{"compound": "MgMnF4", "space_group": "Cmmm", "method": "GGA-PBE", "lowest optical phonon at the zone centre (negative if imaginary) [cm⁻¹]": 62.93}
{"compound": "W6CdSnSe6", "space_group": "P-6", "method": "GGA-PBE", "formation energy [eV per atom]": -0.13}
{"compound": "CsGeI2Br", "space_group": "Pmmm", "method": "SevenNet-0 (machine-learned potential)", "volume [Å³ per atom]": 40.6}
{"compound": "HfPtS4", "space_group": "P2/m", "method": "PBE+D3(BJ)", "mean distance from the S site to its 3 nearest neighbours [Å]": 2.478}
{"compound": "β-germanium(IV) nitride", "space_group": "P63/m", "system": "+0.75% uniaxial strain along [1-100]", "method": "B3LYP", "calculated band gap [eV]": 4.00}
{"compound": "LaScTa2O8", "space_group": "P2", "method": "GGA-PBEsol", "remark": "doubtful", "hole mass (harmonic mean over directions) [m_e]": 3.157}
{"compound": "Pb4HgS5", "space_group": "I-4m2", "method": "PBE0", "calculated smallest direct gap [eV]": 2.255}
{"compound": "SnS2 (tin(IV) sulfide)", "space_group": "Fd-3m", "measured": "SnS2 (CdI2 type, P-3m1): smallest direct gap = 2.88 eV (single crystal, forbidden direct transitions, optical absorption)", "method": "PBE+D3", "calculated smallest direct gap [eV]": 1.154}
{"compound": "RuPdZnPb", "space_group": "P4mm", "system": "+0.8% biaxial strain in the (001) plane", "method": "GGA-PBEsol", "density of states within about 0.2 eV of the Fermi level [states/eV per atom]": 0.438, "mean Fermi velocity [10⁵ m/s]": 4.732, "energy relative to the unstrained cell [meV/atom]": 1.392, "mean in-plane stress, positive in tension [GPa]": 1.676}
{"compound": "Ta2WCN2", "space_group": "Amm2", "system": "-3% uniaxial strain along [010]", "method": "r²SCAN+rVV10", "density of states within about 0.2 eV of the Fermi level [states/eV per atom]": 0.121, "energy relative to the unstrained cell [meV/atom]": 15.81, "uniaxial stress, positive in tension [GPa]": -14.81}
{"compound": "AlNO4", "space_group": "P3221", "method": "GGA-PBE", "remark": "doubtful", "hole mass (harmonic mean over directions) [m_e]": 5.728}
{"compound": "BaZnCO3F2", "space_group": "P63/m", "system": "-3% biaxial strain in the (10-10) plane", "measured": "unstrained BaZnCO3F2 (P63/m): volume = 12.56 Å³/atom (diffraction)", "method": "GGA-PBEsol", "volume [Å³ per atom]": 12.0}